DFT results

According to GFN1-xTB (tight binding), Ni4GeSi3 (Pm, monoclinic) (-1.5% (001) biaxial strain) (remark: doubtful: it relaxed to a cell whose proportions differ from the given one's by over 8%) has a V/N of 13.7 A^3/atom.

At the PBEsol level, tetranickel nitride (Ni4N) (P-43m, cubic) (+1% (001) biaxial strain) shows a V/N of 10.3 A^3/atom.

According to PET-OMat-S (machine-learned potential), Ta4Nb3C7 (R3m, rhombohedral) has a V/N of 11.3 A^3/atom.

According to rev-vdW-DF2, 2H-MoTe2 (P63/mmc) has a V/N of 25.4 A^3/atom. Experimentally, MoTe2 (P63/mmc) has a volume of 24.96 Å³/atom (diffraction).

At the rev-vdW-DF2 level, WTiSe4 (P-6m2, hexagonal) shows a V/N of 21.2 A^3/atom.

According to MS2, Mn6MgInC2 (Fm-3m, cubic) (spin polarization neglected) has a V/N of 11.3 A^3/atom.

According to r2SCAN, YScAlN3 (Imm2) (+3.6% uniaxial strain along [001]) has a V/N of 11.9 A^3/atom.

At the PBE level, NiAgCu4 (Cm) shows a V/N of 12.8 A^3/atom.

At the SevenNet-l3i5 (machine-learned potential) level, HfIn3N4 (Pm-3m) shows a V/N of 12.6 A^3/atom.

At the MACE-MPA-0 (machine-learned potential) level, PtNiAl4 (I422) shows a V/N of 15.2 A^3/atom.

At the PBEsol level, platinum (Pt) (Fm-3m, cubic) shows a V/N of 15.1 A^3/atom. In experiments on it, the volume is 15.08 Å³/atom (diffraction).

At the MACE-MPA-0 (machine-learned potential) level, CrTaS4 (Cmmm, orthorhombic) shows a V/N of 19.2 A^3/atom.

At the PBE+D4 level, Cs (Im-3m) shows a V/N of 118.5 A^3/atom. Experiment gives Cs (Im-3m) a volume of 110.45 Å³/atom (5 K, diffraction).

At the WC level, rammelsbergite (NiAs2) (Pnnm) (+0.8% biaxial strain in the (001) plane) shows a V/N of 16.5 A^3/atom. When unstrained NiAs2 (Pnnm) is measured, the volume is 16.29 Å³/atom (diffraction).

At the SevenNet-l3i5+D3(BJ) (machine-learned potential) level, Sc3InN4 (P2_1/m, monoclinic) (+1.5% axial strain in the [100] direction) shows a V/N of 11.7 A^3/atom.

At the PET-OMat-S (machine-learned potential) level, Co2Cu (I4/mcm) (at 9 GPa) shows a V/N of 11.3 A^3/atom.

According to rev-vdW-DF2, SiS2-type beryllium chloride has a V/N of 21.7 A^3/atom. Experimentally, BeCl2 (Ibam) has a volume of 22.58 Å³/atom (diffraction).

According to PBEsol, Sn5Ge11 (Pmm2, orthorhombic) (-0.75% (010) biaxial strain) has a V/N of 26.1 A^3/atom.

At the PET-OMat-S (machine-learned potential) level, CaCdSn2 (P4/mmm) (-1.2% biaxial strain in the (001) plane) shows a V/N of 25.9 A^3/atom.

At the MACE-MPA-0 (machine-learned potential) level, CoCuAl2 (P4mm, tetragonal) shows a V/N of 12.8 A^3/atom.

At the PBEsol level, CsAuBr2Cl (Cm, monoclinic) (at 0.5 gigapascals) shows a V/N of 31.0 A^3/atom.

According to PET-OMAD-S (machine-learned potential), ZrGeC2 (P63mc) (at 6 GPa) has a V/N of 13.6 A^3/atom.

According to LDA, K2LiBiCl6 (P4/mmm, tetragonal) has a V/N of 28.0 A^3/atom.

According to PET-OMat-S (machine-learned potential), FePd6Au (P4/mmm, tetragonal) has a V/N of 15.3 A^3/atom.

At the GFN1-xTB (tight binding) level, Ga3PAs2 (P3m1, trigonal) (at 6 gigapascals) shows a V/N of 21.6 A^3/atom.

According to PET-OMat-S (machine-learned potential), ScHfFe4 (F-43m) (+3% biaxial strain in the (110) plane) has a V/N of 14.6 A^3/atom.

According to PBE, Mn2Fe5 (R-3m, rhombohedral) (+4.5% axial strain in the [0001] direction) (remark: doubtful) has a V/N of 10.7 A^3/atom.

At the PBEsol level, Fe3CoNi (Fmm2, orthorhombic) (-3.6% (100) biaxial strain) shows a V/N of 10.8 A^3/atom.

At the PBEsol level, InGa2AlO6 (Cm, monoclinic) (+2% axial strain in the [010] direction) shows a V/N of 11.2 A^3/atom.

According to r2SCAN, BaCuRuAs2 (I-4m2, tetragonal) (+1% (001) biaxial strain) has a V/N of 21.5 A^3/atom.

At the vdW-DF2 level, 1T-hafnium diselenide (P-3m1, trigonal) (+0.5% (0001) biaxial strain) shows a V/N of 28.2 A^3/atom.

According to PET-OMat-S (machine-learned potential), VTaO4 (Cmmm) has a V/N of 11.5 A^3/atom.